First-principles data

With GGA-PBEsol, we obtain for CoAl2Ni [No. 8] a ρ of 6.024 g/cm³, an average distance from each atom to its closest neighbor of 2.440 Å, a unit-cell parameter a of 8.773 Å, a cell length b of 2.762 Å, a lattice constant c of 4.085 Å and an angle β between the conventional lattice vectors a and c of 107.1 deg.
Calculations on Sb3B5N8 [P3m1] with r²SCAN (remark: doubtful: it includes the strain energy of another functional's geometry) yield an E_f of 0.2 eV atom⁻¹.
With MACE-MPA-0 (machine-learned potential), we obtain for Ca2HfSnO6 [No. 87] a lowest q = 0 optical phonon frequency ν_opt (minus sign if imaginary) of -161.1 cm^-1.
Calculations on CdZn2SSe2 [No. 156] (external pressure of 1.5 GPa) with GGA-PBEsol yield a mean atomic volume of 23 A^3/atom.
With PBE+D3, we obtain for CdS [No. 186] a calculated direct gap E_g,dir of 1.044 eV. When CdS (cubic, F-43m) is measured, the band gap is 2.5 eV (298 K).
Calculations on GaB2N2P [No. 156] with LDA yield a m_e* of 0.41 m0.
With revPBE+D3(BJ), we obtain for SnSi7C8 [P3m1] (+1.6% biaxial strain in the (0001) plane, other dimensions held) a calculated direct gap E_g,dir of 2.727 eV.
With r²SCAN, we obtain for MgRh6P4 [No. 187] (-1% isotropic strain within the (0001) plane) a unit-cell parameter a of 6.956 Å, a lattice constant c of 3.576 Å, a ρ of 8.484 g/cm³, an average distance from each atom to its closest neighbor of 2.383 Å, a d_min(Mg–first shell) of 2.870 Å and a longest Mg–neighbour distance in the first coordination sphere of 2.930 Å. Experimentally, unstrained MgRh6P4 (P-6m2) has a = 7.029, c = 3.519 Å (diffraction).
Calculations on IrCu [No. 166] (starting from the C2/m structure) with GGA-PBEsol yield a mean atomic volume of 13 A^3/atom.
Calculations on AlAg3 [Pm-3m] with GGA-PBEsol yield a density of states within about 0.2 eV of the Fermi energy of 0.303 states/eV per atom and a ⟨v_F⟩ of 11.79 10⁵ m/s.
Calculations on NbAs [Fm-3m] with GGA-PBE yield a mean atomic volume of 18 A^3/atom. Experiment gives NbAs (I41md) a volume of 17.39 Å³/atom (diffraction).
Calculations on ordered Sn0.75Si0.25O2 [No. 65] with SevenNet-0 (machine-learned potential) yield a mean atomic volume of 11 A^3/atom.
Calculations on PbZnSSe [No. 186] with rev-vdW-DF2 yield a mean atomic volume of 26 A^3/atom.
Calculations on β-Na3SbS4 (uniaxial strain ∥ [111]: +1%) with GGA-PBEsol yield a lowest q = 0 optical phonon frequency ν_opt (minus sign if imaginary) of 61.89 cm^-1, an average ε_∞ of 5.074 and a polarization-averaged long-wavelength refractive index of 2.252.
With GGA-PBEsol, we obtain for MnP-type NiSi (+1.6% isotropic strain within the (001) plane) a density of states within about 0.2 eV of the Fermi energy of 0.252 states/eV per atom, a strain energy of 5.477 meV per atom and a mean biaxial stress (tension positive) of 4.550 GPa.
Calculations on BiVC2 [No. 160] with PBE+D3(BJ) (remark: doubtful: the gap is so narrow that the bands may be inverted) yield a m_e* of 0.86 m0.
Calculations on WMoS4 [R3m] (+2% uniaxial strain along [11-20]) with PBE+D3(BJ) yield a hole eff. mass (directional harmonic avg.) of 0.623 m0, a strain energy of 4.439 meV per atom and a σ (uniaxial, tension positive) of 4.171 GPa.
Calculations on SrCo6As4 [P-6m2] with GGA-PBE yield an E_f of -0.3 eV atom⁻¹.
With GGA-PBEsol, we obtain for Gd2O3 [No. 164] (fixed Y2O3 cell) a maximum site-projected spin moment of 6.774 Bohr magnetons.
With GGA-PBEsol, we obtain for β-quartz SiO2 a relative energy vs. the C2221 polymorph of 6.48 meV per atom.
Calculations on GeC5Si2 [No. 8] (uniaxial strain ∥ [100]: -1%) with MACE-MPA-0 (machine-learned potential) yield a strain energy of 1.386 meV per atom and a σ (uniaxial, tension positive) of -4.637 GPa.
With GGA-PBEsol, we obtain for InAlAsBi [No. 160] (fixed InAlAsSb cell) (remark: without LO-TO splitting) a top zone-centre optical mode of 361 cm^-1.
Calculations on PbSi5C3Ge3 [No. 6] with GGA-PBE yield a calculated energy band gap of 0.0 eV.
With WC, we obtain for Fe2AlB2 [Cmmm] (remark: doubtful: it includes the strain energy of another functional's geometry) an E_f of -0.4 eV atom⁻¹.
Calculations on RuVNi2Si8 [No. 123] with PET-OMat-S (machine-learned potential) yield an elastic constant C44 of 93.15 GPa, a ν_H of 0.307, a longitudinal wave velocity of the polycrystalline aggregate of 6.934 km s⁻¹, a speed of sound (shear waves, polycrystal) of 3.659 km s⁻¹ and a Debye characteristic temperature from elastic data of 503.4 K.
With LDA, we obtain for TaWS2Se2 [No. 156] (remark: doubtful: it includes the strain energy of another functional's geometry) an E_f of -0.9 eV atom⁻¹.
With HSE, we obtain for ordered W0.5Mo0.5SSe [No. 6] (+1% isotropic strain within the (001) plane) (remark: doubtful: the step to a band edge, which was taken from another method's bands, may not hold here) a calculated direct gap E_g,dir of 1.688 eV. Experiment gives W0.5Mo0.5SSe (alloy, P63/mmc) an optical gap of 1.74 eV (nanostructure, UV-Vis absorbance).
With GGA-PBE, we obtain for LiHF2 [No. 166] a calculated energy band gap of 8.1 eV.
With GGA-PBE, we obtain for B2 AuZn [No. 221] (+1% isotropic strain within the (001) plane) a mean atomic volume of 16 A^3/atom. When unstrained AuZn (Pm-3m) is measured, the volume is 15.58 Å³/atom (diffraction).
Calculations on ordered Sn0.25Ge0.25Si0.5O2 [No. 1] (uniaxial strain ∥ [001]: +1.5%) with r²SCAN yield a unit-cell parameter a of 5.073 Å, a cell length b of 6.919 Å, a lattice constant c of 7.086 Å, a ρ of 2.894 g/cm³, an average distance from each atom to its closest neighbor of 1.674 Å and a d_min(O–first shell) of 1.612 Å.
With GGA-PBE, we obtain for B5AlN6 [No. 146] (uniaxial strain ∥ [0001]: +2%) an average strain perpendicular to the loading direction of -0.246 %.
Calculations on a two-dimensional (2D) nanosheet of PbZnSe2 with PET-OMat-S+D3(BJ) (machine-learned potential) yield a lowest q = 0 optical phonon frequency ν_opt (minus sign if imaginary) of 20.31 cm^-1.